Simulation summary

HfVO4 (space group R-3m), lattice parameters set to HfSnO4 values by r²SCAN -> net magnetic moment 0.17 μB/atom
ordered Hf0.25Zr0.75O2 (space group P-4m2) by PBE0@PBE -> calculated band gap 6.86 eV
ordered AlP0.5As0.5 (space group R3m), biaxially strained by -3.6% in the (11-20) plane, cell otherwise fixed by PBEsol -> static dielectric constant 10.6
ordered Sc0.5In0.5N (space group R-3m), +1.5% (0001) biaxial strain by PBEsol -> energy relative to the unstrained cell 6.865 meV/atom, mean in-plane stress, positive in tension 6.231 GPa
CuBiPI (space group R3m) by PBEsol -> lowest optical phonon at the zone centre (negative if imaginary) 54.04 cm⁻¹
WSbBr (space group P-6m2) by vdW-DF (remark: doubtful: it includes the strain energy of another functional's geometry) -> formation energy 0.35 eV/atom
antifluorite dilithium selenide, +1% (110) biaxial strain by HSE06 -> calculated smallest direct gap 4.194 eV
ordered W0.5Mo0.5S2, 2D slab by Stillinger-Weber (force field) (remark: without LO-TO splitting) -> highest zone-center phonon frequency 498 cm-1
GeSiO4 (space group F-43m) by PBEsol -> shear modulus (Hill average) 41.03 GPa, Young's modulus (Hill average) 111.5 GPa, elastic constant C11 159.6 GPa, elastic constant C12 117.5 GPa, elastic constant C44 63.94 GPa
Pb2HfNbO6 (space group R3m), at 9 GPa by PET-MAD-S 1.6 (machine-learned potential) -> volume 13.1 Å³/atom
ordered MgS0.25Se0.25Te0.5 (space group P3m1) by MACE-MPA-0 (machine-learned potential) -> shear modulus (Hill average) 15.04 GPa, Young's modulus (Hill average) 40.60 GPa, elastic constant C11 66.20 GPa, elastic constant C12 36.49 GPa, elastic constant C13 31.38 GPa, elastic constant C33 74.10 GPa
Pb2CrN2 (space group I4/mmm) by rev-vdW-DF2 (remark: doubtful) -> spin polarisation near the Fermi level 85.62 %
defect chalcopyrite HgGa2S4 (space group I-4) by PBE -> volume 23.7 Å³/atom; vs measured: volume = 22.21 Å³/atom (diffraction)
HfSnSi2O8 (space group Pm) by AM05 -> calculated smallest direct gap 2.135 eV
K2CuAs (space group Cmcm) by PBE0 -> calculated smallest direct gap 2.543 eV
TiMoN (space group I-4m2) by r²SCAN -> density of states within about 0.2 eV of the Fermi level 0.487 states/eV per atom
HfPdSi (space group Pnma), at a pressure of 15 GPa by PBEsol -> volume 14.7 Å³/atom; vs measured: HfPdSi (Pnma) at ambient pressure: volume = 16.05 Å³/atom (diffraction)
8H-carborundum (space group P6_3mc), starting from P63mc structure 1 by PBE (remark: doubtful: it includes the strain energy of another functional's geometry) -> formation energy -0.23 eV/atom; vs measured: SiC (3C, F-43m): formation enthalpy = -62.7 kJ/mol (298 K)
LaCuOSe (lanthanum copper oxyselenide) (space group P4/nmm), -0.8% (001) biaxial strain by HSEsol -> calculated smallest direct gap 2.677 eV; vs measured: unstrained LaCuOSe (P4/nmm): band gap = 2.8 eV (direct)
PbBi (space group C2/m), +0.5% strain applied along the [100] axis by PBE -> density of states within about 0.2 eV of the Fermi level 0.548 states/eV per atom, energy relative to the unstrained cell 0.042 meV/atom, uniaxial stress, positive in tension 0.061 GPa
Ba2SrTi3O9 (space group Cmmm), -2.25% strain applied along the [001] axis by PBE -> mean electron effective mass 0.60 m_e
Sn6SSe3Te2 (space group C2/m) by PET-MAD-S 1.6 (machine-learned potential) -> lowest optical phonon at the zone centre (negative if imaginary) -89.97 cm⁻¹
LiSb2GaSe5 (space group P3m1) by optB88-vdW -> density of states within about 0.2 eV of the Fermi level 0.202 states/eV per atom
AlBSb2, 2D slab by PBE0@PBE -> electron affinity 3.42 eV